Cu3AgBr4Cl4 in C2/m; rVV10; mean distance from Ag to its 4 nearest neighbours 2.597 Å; mean distance from Cu to its 4 nearest neighbours 2.379 Å
ZrOsGe in P-62m; SevenNet-l3i5 (machine-learned potential); energy of formation -0.62 eV per atom
LaPSeSr in R3m, No. 160, (0001) biaxial strain, ε = -0.8%; vdW-DF2; energy relative to the unstrained cell 1.275 meV/atom; mean in-plane stress, positive in tension -0.818 GPa
InSn in P6₃/mmc, No. 194; r2SCAN; lowest optical phonon at the zone centre (negative if imaginary) 73.98 cm⁻¹
AlBN2 in R3m, +2% biaxial strain in the (0001) plane; LDA; computed smallest direct gap 3.918 eV
Ag₂AlY₃ in P4/mmm, No. 123; PBEsol; volume 22.9 Å³ per atom
BiLuO₈V₂ in I4̄, No. 82; r2SCAN; volume 12.0 Å³ per atom
Cd₂Se₃Zn in P3m1, No. 156, -3% uniaxial deformation along [0001], cell otherwise fixed; PBEsol; energy relative to the unstrained cell 7.157 meV/atom; uniaxial stress, positive in tension -2.948 GPa
CNNbTi in P3̄m1, No. 164; PET-MAD-S 1.6 (machine-learned potential); shear modulus (Hill average) 158.8 GPa; Young's modulus (Hill average) 394.5 GPa; elastic constant C11 486.6 GPa; elastic constant C12 103.0 GPa; elastic constant C13 136.9 GPa; elastic constant C33 584.1 GPa [expt.: CNNbTi (alloy, Fm-3m): Young's modulus = 460 GPa (sound velocity)]
Cu₂NiSn₂ in P6̄m2, No. 187, strained +3.6% in shear between [11̄00] and [0001]; PBEsol; density of states within about 0.2 eV of the Fermi level 0.270 states/eV per atom; energy relative to the unstrained cell 3.062 meV/atom; shear stress 1.653 GPa
Cl₅Cs₂OTa in I4mm, No. 107; r2SCAN; volume 30.4 Å³ per atom
Zn3Hg2Te5 in R3m, on the lattice of Cd3Hg2Te5; HSE06; computed band gap 0.55 eV